Computed values

With r²SCAN, we obtain for Pb5AuSc in #123 an electronic density of states near the Fermi level (within about 0.2 eV) of 0.628 states/eV per atom. With GGA-PBEsol, we obtain for AlCuIrNb in #215 a formation energy per atom of -0.4 eV atom⁻¹. Calculations on HfSi5N8 in I-4 (+3% biaxial strain in the (001) plane, other dimensions held) with r²SCAN yield an energy relative to the unstrained structure of 30.98 meV atom⁻¹ and a mean in-plane normal stress in the tension-positive convention of 15.30 GPa. With PET-MAD-S 1.6 (machine-learned potential), we obtain for ordered In0.5Al1.5AsBi in #156 a minimum optical phonon frequency ω_min at the Γ point (imaginary modes negative) of 28.94 cm-1. Calculations on MoSe2 in P-6m2 (at 1.5 GPa) with r2SCAN+D3(BJ) yield an electron band mass of 0.63 m₀. In the lab, MoSe2 (1H monolayer, P63/mmc) shows an electron mass of 0.8 m_e (monolayer, temperature dependence of Shubnikov-de Haas oscillation amplitude). Calculations on ordered Zn2PBr0.5Cl0.5 in #82 with HSE12s yield a computed smallest direct gap of 3.049 eV. With GGA-PBEsol, we obtain for SnZnAg2STe3 in #8 an atomic volume of 29 Å³/atom. Calculations on BeMg3S2Se2 in R3m with M05 yield a computed E_gap of 4.9 eV. Calculations on C30H10F6N2O4S2 in #14 (at 4 GPa) with rVV10 (remark: doubtful: the cell isn't fully relaxed) yield an atomic volume of 9 Å³/atom. Experiment gives C30H10F6N2O4S2 (P21/c) at ambient pressure a volume of 11.15 Å³/atom (296 K, diffraction). With PBEsol+D3(BJ)-ATM, we obtain for KCN in #9 (at 0.5 GPa) an atomic volume of 21 Å³/atom. Calculations on SnTe2 in P-3m1 with LDA yield an atomic volume of 30 Å³/atom. With GGA-PBEsol, we obtain for Ru4NiSi5 in C2/m a formation energy per atom of -0.6 eV atom⁻¹. Calculations on Ir8Mg in #139 with r²SCAN yield an electronic density of states near the Fermi level (within about 0.2 eV) of 0.954 states/eV per atom. Calculations on SnBa3S4 in #123 with LDA yield a hole eff. mass (directional harmonic avg.) of 0.235 m₀. Calculations on Cu6MnCr in #123 with GGA-PBEsol (remark: not the ground state) yield a ρ_calc of 8.341 g/cm3, an avg. NN distance rNN of 2.571 Å, an a-axis length of 3.651 Å, a cell length c of 7.294 Å and a ⟨d⟩ from the Cu site to its 12 NNs of 2.580 Å. With r²SCAN, we obtain for Ag5ZrMg4 in #123 an index of refraction n for 193 nm light of 0.847 and an extinction coefficient κ (λ = 193 nm) of 1.498. Calculations on PdCs2O2 in #71 with r²SCAN yield an atomic volume of 20 Å³/atom. Calculations on Sn2Pb5Se7 in #71 with LDA (remark: doubtful: it includes the strain energy of another functional's geometry) yield a formation energy per atom of -0.5 eV atom⁻¹. Calculations on YSb in #221 (on the lattice of LaSb) with MS-PBEl (remark: doubtful) yield a mean Fermi velocity ⟨vF⟩ of 3.780 10⁵ m/s. Calculations on SiBi4Se7 in #164 with r2SCAN+rVV10 yield an a-axis length of 4.091 Å, a cell length c of 22.77 Å, a ρ_calc of 7.128 g/cm3, an avg. NN distance rNN of 2.847 Å, a shortest Si–neighbor distance in the first coordination shell of 2.783 Å and a distance from silicon to the furthest atom in its first coordination sphere of 2.783 Å. With SOGGA11, we obtain for TaP in #225 an atomic volume of 17 Å³/atom. Calculations on LiP3O8 in C2/m with GGA-PBEsol yield an atomic volume of 12 Å³/atom. Calculations on spinel Ni3Se4 (+1.5% biaxial strain in the (001) plane, other dimensions held) with r²SCAN yield an avg. NN distance rNN of 2.347 Å, a shortest Se–neighbor distance in the first coordination shell of 2.320 Å and a distance from selenium to the furthest atom in its first coordination sphere of 2.428 Å. With GGA-PBEsol, we obtain for GaNaGeSe4 in #82 (on the lattice of AgGaGeSe4) a computed E_gap of 1.6 eV. With GGA-PBEsol, we obtain for FeCo9Ni2 in P3m1 a minimum optical phonon frequency ω_min at the Γ point (imaginary modes negative) of 39.52 cm-1. Calculations on ordered Sn0.75Ge0.25O2 in #71 with r²SCAN yield a ρ_calc of 6.735 g/cm3, an avg. NN distance rNN of 1.965 Å, an a-axis length of 6.253 Å, a b lattice parameter of 6.617 Å, a cell length c of 6.635 Å and a ⟨d⟩ from the Sn site to its 6 NNs of 2.058 Å. With r²SCAN, we obtain for ordered In0.6Al0.2Ga0.2P0.2As0.8 in #5 (-3% biaxial strain in the (100) plane) an atomic volume of 25 Å³/atom. Calculations on PtMn3 in #223 (spins parallel) with GGA-PBEsol yield a magnetic moment per atom of 0.4 μ_B/atom. Calculations on AgSeO3 in P21/m with r²SCAN yield a θD^el of 347.4 K. With MS2, we obtain for ordered TiGe0.5Si0.5O4 in #82 (on the lattice of Zr2GeSiO8) (remark: doubtful) a hole eff. mass (directional harmonic avg.) of 1.843 m₀. Calculations on ZnBeSeTe in #160 with GGA-PBEsol yield a computed smallest direct gap of 1.416 eV. With GGA-PBEsol, we obtain for Sr2S3 in #2 (remark: doubtful) a hole eff. mass (directional harmonic avg.) of 1.050 m₀.